Computed values

rhombohedral ZnCd$_4$S$_3$Se$_2$ (space group R3m)
functional: r²SCAN
remark: doubtful: it includes the strain energy of another functional's geometry
ΔH$_f$: -0.77 eV/atom

Ti3VCN (space group Imm2), (100) surface, 8.1 Å film
functional: optB88-vdW
electron work function: 3.25 eV

rhombohedral MgGeN$_2$ (space group R-3m)
functional: GGA-PBEsol
a: 2.965 angstrom
cell parameter along the c axis: 14.93 angstrom
volumetric mass density: 5.476 g/cc
mean nearest-neighbor separation: 2.080 angstrom
separation of the closest pair of atoms: 2.041 angstrom
experiment: MgGeN2 (Pna21): density 4.41 g/cm³ (X-ray density, X-ray powder diffraction)

monoclinic ZrSeS$_2$ (space group Pm), 2D slab, 2 layers
functional: r2SCAN+D3(BJ)
remark: doubtful
EA: 4.92 eV

Co3Ge2S2 (space group R-3m)
functional: r²SCAN
net magnetization: 0.14 μB/atom

1T-PtTe$_2$, (10-10) facet, 10.5 Å film
functional: GGA-PBE
electron work function: 4.86 eV
experiment: PtTe2 (1T, P-3m1): work function 4.65 eV (single crystal, (001) face, ultraviolet photoelectron spectroscopy)

monoclinic Ga$_2$AlB$_3$N$_6$ (space group Cm)
functional: PET-OMat-S (machine-learned potential)
ΔH$_f$: -0.65 eV/atom

orthorhombic Pd$_4$La$_2$As$_3$P (space group Amm2)
functional: r²SCAN
average distance from P to its 5 nearest neighbors: 2.419 angstrom

theta-TaN, (11-20) facet, 7.3 Å film
functional: GGA-PBE
electron work function: 4.51 eV
experiment: TaN (phase not stated): work function 4.3 eV (film, approximate, gate metal)

monoclinic TiSc$_2$SiO$_7$ (space group Cm), (010) facet, 8.8 Å film
functional: GGA-PBEsol
remark: doubtful: it includes the strain energy of another functional's geometry
surface energy γ: 1.32 J/m²

Ta$_2$PdTeS$_2$Se$_3$, 2D slab
functional: GGA-PBE
ΔH$_f$: -0.68 eV/atom

orthorhombic GaTiSb (space group Fdd2), (100) facet, 3.9 Å film
functional: GGA-PBEsol
average DOS within approximately ±0.2 eV of the Fermi level: 0.653 states/eV per atom

tetragonal Ir$_3$Pa (space group P4/mmm), substitutional silver impurity at the iridium site (site 2 of 2), under +2.4% of biaxial strain in the (001) plane, 1 in 24
functional: LDA
remark: doubtful: it includes the strain energy of another functional's geometry
substitution energy E$_{sub}$: 1.07 eV

monoclinic Ta$_7$ZrC$_8$ (space group P2/m)
functional: WC
average DOS within approximately ±0.4 eV of the Fermi level: 0.318 states/eV per atom

orthorhombic Al$_{12}$NbTa$_2$Ti (space group Pmmm), neutral aluminum antisite on the tantalum site, 32-atom cell
functional: SCAN
average DOS within approximately ±0.4 eV of the Fermi level: 0.286 states/eV per atom

tetragonal Ga$_2$S$_2$Te (space group I4$_1$md), neutral vacant gallium site, 30-atom cell, from the pure elements
functional: vdW-DF-cx
remark: doubtful: it includes the strain energy of another functional's geometry
defect formation energy: 2.94 eV

trigonal Mg$_3$ICl$_5$ (space group P31m)
functional: r2SCAN+D3(BJ)
mean atomic volume: 24.8 Å³ per atom

orthorhombic GaLiNa$_2$As$_2$ (space group Cmce)
functional: MACE-MPA-0+D3(BJ) (machine-learned potential)
mean atomic volume: 20.0 Å³ per atom
experiment: volume 20.82 Å³/atom (diffraction)

monoclinic GaAlPAs (space group Cm)
functional: LDA
remark: doubtful: it includes the strain energy of another functional's geometry
energy of mixing ΔE$_{mix}$ (reference states: Ga$_2$PAs and Al$_2$PAs, both in space group P3m1): 6.458 meV per atom

beta-GaSe (space group P6$_3$/mmc), 2D slab, 3 layers
functional: LDA+SOC
theoretical band gap: 1.18 eV
experiment: GaSe (P63/mmc): optical gap 3.3 eV (nanostructure, 1 layer, cathodoluminescence)

rhombohedral SnCd$_2$GeO$_6$ (space group R3), neutral vacant tin site, 40-atom cell, from the pure elements
functional: PET-OMat-S (machine-learned potential)
defect formation energy: 8.81 eV

monoclinic GaIn$_5$P$_6$ (space group Pm)
functional: WC
remark: doubtful: it includes the strain energy of another functional's geometry
ΔH$_f$: -0.21 eV/atom

monoclinic Hf$_3$CN$_2$ (space group P2/m)
functional: MACE-MPA-0 (machine-learned potential)
bulk modulus B$_0$: 291 GPa

B2 RuHf (space group Pm-3m), (110) facet, 9.1 Å film
functional: r²SCAN
remark: doubtful: it includes the strain energy of another functional's geometry
surface energy γ: 2.50 J/m²

trigonal Ge$_2$BiGaTe$_5$ (space group P3m1)
functional: LDA
average DOS within approximately ±0.4 eV of the Fermi level: 0.350 states/eV per atom

Sc2O3 (space group R-3c)
functional: B3LYP
theoretical band gap: 6.23 eV
experiment: Sc2O3 (Ia-3): band gap 6.3 eV

rhombohedral AlAg (space group R-3m), (10-10) facet, 5.9 Å film
functional: GGA-PBEsol
mean nearest-neighbor separation: 2.680 angstrom
slab thickness between the outermost nuclei: 4.829 angstrom
separation of the closest pair of atoms: 2.656 angstrom

tetragonal HfGeSi$_2$O$_8$ (space group I-4m2)
functional: HSE
theoretical band gap: 3.31 eV

trigonal AlInSb$_2$ (space group P3m1)
functional: r²SCAN
theoretical band gap: 0.84 eV

trigonal SiGe$_3$ (space group P3m1), (11-20) facet, 6.0 Å film, hydrogen-capped
functional: GGA-PBE
theoretical direct gap E$_g$,dir: 2.211 eV

rhombohedral Al$_2$TeSe (space group R3m)
functional: PBE+D3(BJ)
a: 3.901 angstrom
cell parameter along the c axis: 24.92 angstrom
volumetric mass density: 3.953 g/cc
mean nearest-neighbor separation: 2.549 angstrom
average interlayer spacing: 8.306 angstrom

alpha-Sr2VO4 (space group I4/mmm), (001) surface, 6.3 Å film
functional: r²SCAN
mean nearest-neighbor separation: 2.136 angstrom
slab thickness between the outermost nuclei: 3.960 angstrom
separation of the closest pair of atoms: 1.900 angstrom